DFT results

MoSiC₂ (No. 186), +2% biaxial strain in the (0001) plane by r2SCAN+D3(BJ) → atomic volume 11.9 Å³/atom
PdNiSi₄ (No. 166) by PET-OMat-S (machine-learned potential) (remark: doubtful: it relaxed to a cell whose proportions differ from the given one's by over 8%) → incompressibility 132 GPa
RbAlO2 (Fd-3m) by GGA-PBEsol → lowest zone-centre optic mode frequency (negative when imaginary) -143.0 cm-1, relative permittivity εr (electronic contribution, averaged over directions) 2.842
CsZrCl₃ (No. 194) by PET-OMat-S (machine-learned potential) → incompressibility 16 GPa
rock-salt lanthanum monoantimonide, -1% biaxial strain in the (001) plane by vdW-DF2 (remark: without LO-TO splitting) → highest Γ-point phonon frequency 103 cm-1
SrSnBr₄ (No. 129) by r2SCAN+D3(BJ) → density ρ 4.642 g/cm³, average nearest-neighbor distance ⟨dNN⟩ 2.941 angstrom, lattice constant a 5.609 angstrom, lattice constant c 11.96 angstrom, mean bond length between the Sn site and its 5 nearest neighbours 2.855 angstrom
PbZrO₃ (lead(II) zirconate) (No. 38), +1.12% shear strain between [001] and [010] by PET-OMAD-S+D3(BJ) (machine-learned potential) → strain energy per atom 0.237 meV/atom, shear stress 0.453 GPa
WMoO6 (P21/m), +2% biaxial strain in the (001) plane by rev-vdW-DF2 → atomic volume 12.9 Å³/atom
L12 TiNi3 (Pm-3m) by GGA-PBEsol → heat of formation -0.50 eV/atom; vs experimental value: TiNi3 (P63/mmc): formation enthalpy = -168.8 kJ/mol (298 K, direct synthesis calorimetry)
HfTaNbN₃ (No. 11), -0.8% uniaxial strain along [100] by WC → D(E) averaged from about 0.4 eV below to about 0.4 eV above EF 0.298 states/eV per atom
AuInSeTe (P3m1) by PBEsol+D3(BJ) → heat of formation -0.06 eV/atom
HfSnSi₂O₈ (No. 119) by DFT-LDA (remark: doubtful: it includes the strain energy of another functional's geometry) → heat of formation -3.00 eV/atom
SiPb (F-43m) by GGA-PBE → calculated energy band gap 0.00 eV
TiW₃ (No. 10), +1.5% uniaxial strain along [001], other dimensions held by DFT-LDA → D(E) averaged from about 0.2 eV below to about 0.2 eV above EF 0.872 states/eV per atom, strain energy per atom 3.886 meV/atom, uniaxial stress (tension positive) 5.807 GPa
Zr2TiPdSi4 (Pm), +3% uniaxial strain along [001] by r2SCAN meta-GGA → lattice constant a 5.269 angstrom, b lattice parameter 3.689 angstrom, lattice constant c 6.795 angstrom, density ρ 5.677 g/cm³, average nearest-neighbor distance ⟨dNN⟩ 2.563 angstrom, distance from silicon to the closest atom in its first coordination shell 2.486 angstrom
InS (indium(II) sulfide), two-dimensional crystal by HSE06 hybrid DFT → calculated energy band gap 2.60 eV